DFT results

InPt2Ti2 in P4/mbm was studied in LDA, where its calculated band gap equals 0.00 eV.
Within r2SCAN, VLaSrO4 in Fmm2 is found to have a net magnetic moment of 0.29 μB per atom.
Within HSE06, In4Hg3CdLa4Mg4 in P-43m (using the Mg4La4Zn3CdIn4 cell parameters) is found to have a bulk modulus of 62 GPa.
Within PBEsol, SnInNi in F-43m is found to have a volume of 19.3 Å³ per atom.
Within PBEsol, chalcopyrite magnesium germanium diphosphide (P = 4.5 GPa) is found to have a calculated band gap of 1.07 eV. In the lab, MgGeP2 (sphalerite, F-43m) at ambient pressure shows a band gap of 2.0 eV.
Nb6W in I4/mmm was studied in mBEEF, where its density of states within about 0.2 eV of the Fermi level equals 1.289 states/eV per atom.
Within PBEsol, MoTa7 in R-3m (ε_[1-100] = +1.2%, uniaxial) is found to have a calculated band gap of 0.00 eV.
Within PBEsol, face-centered cubic elemental silver ((110) biaxial strain, ε = -1.5%) is found to have a density of states within about 0.2 eV of the Fermi level of 0.259 states/eV per atom, a mean Fermi velocity of 14.28 10⁵ m/s and a mean in-plane stress, positive in tension of -2.956 GPa.
Within PET-OMat-S (machine-learned potential), Ba2Li6In in P-3m1 (+1.5% uniaxial strain along [0001]) is found to have a volume of 28.9 Å³ per atom.
TiNaSe4 in P21/c ((010) biaxial strain, ε = +3%) was studied in LDA, where its volume equals 23.5 Å³ per atom. In experiments on unstrained TiNaSe4 (P21/c), the volume is 23.86 Å³/atom (diffraction).
calcium carbodiimide in I-42d was studied in PBEsol, where its density equals 1.750 g/cm³, its mean distance to the nearest neighbour equals 1.503 Å, its lattice constant a equals 10.18 Å, its lattice constant c equals 5.869 Å and its mean distance from the Ca site to its 4 nearest neighbours equals 2.322 Å. When CaCN2 (trigonal, R-3m) is measured, the density is 2.29 g/cm³ (293 K).
Y3La3PSb5 in P1 was studied in r2SCAN (remark: doubtful: a label or description may not fit the structure that was computed), where its lattice constant b equals 7.718 Å and its lattice constant c equals 7.718 Å.
In5PdY3 in P-62m was studied in r2SCAN, where its bulk modulus equals 76 GPa.
AgCa2LiCl6 in R3 was studied in HSE06, where its calculated smallest direct gap equals 5.290 eV and its hole mass (harmonic mean over directions) equals 3.029 m_e.
Within HSE06+D3(BJ), GaAlNBi in Pmn21 (+2.4% biaxial strain in the (010) plane) is found to have a density of states within about 0.2 eV of the Fermi level of 0.261 states/eV per atom.
Hg3S2Se in P63mc (+1% biaxial strain in the (0001) plane) was studied in r2SCAN, where its volume equals 27.6 Å³ per atom.
Within PBEsol, Al2CoTeO8 in Cmmm is found to have a volume of 9.5 Å³ per atom.
NiFe7 in Cmmm (under biaxial strain of +3.6% in the (001) plane, other dimensions fixed) was studied in PBEsol, where its density of states within about 0.2 eV of the Fermi level equals 1.026 states/eV per atom, its spin polarisation near the Fermi level equals 6.13 %, its largest spin moment on one atom equals 2.527 μB and its mean in-plane stress, positive in tension equals 13.76 GPa.
Within HSE06+D3(BJ), C4H11NO2 in P21/c is found to have a calculated band gap of 6.85 eV.
Within PET-OMAD-S+D3(BJ) (machine-learned potential), CuCd2InSe4 in I-42m (remark: without LO-TO splitting) is found to have a highest zone-center phonon frequency of 212 cm⁻¹.
AlKSiO4 in I-4 (under biaxial strain of -1.5% in the (001) plane, other dimensions fixed) was studied in optB88-vdW, where its hole mass (harmonic mean over directions) equals 2.447 m_e.
Within LDA, Co3ZrTi2 in P4/mmm is found to have a formation energy of -0.44 eV per atom.
Within PBEsol+D3(BJ), C6H3Cl3 in C2/c (under biaxial strain of -2.4% in the (001) plane, other dimensions fixed) is found to have a mean electron effective mass of 4.45 electron masses.
Within HSE06, CdSc4Sb4Se in R3m is found to have a calculated band gap of 1.89 eV.